AgCdO$_2$ (space group C2/m)
functional: HSE06
theoretical smallest direct gap: 0.97 eV

CoSiSe (space group P21/c)
functional: r2SCAN
theoretical bandgap energy: 0.16 eV

TmPt4Hg (space group F-43m)
functional: the free ion's multiplets
300 K effective moment of the f-block ion in the free-ion limit: 7.6 μ_B

AuBe5-type ZrNi$_5$ (space group F$\bar{4}$3m)
functional: PBEsol
ΔH$_f$: -0.34 eV/atom
experimental value: formation enthalpy = -209.9 kJ/mol, or -0.3625 eV/atom (powder, calorimetry)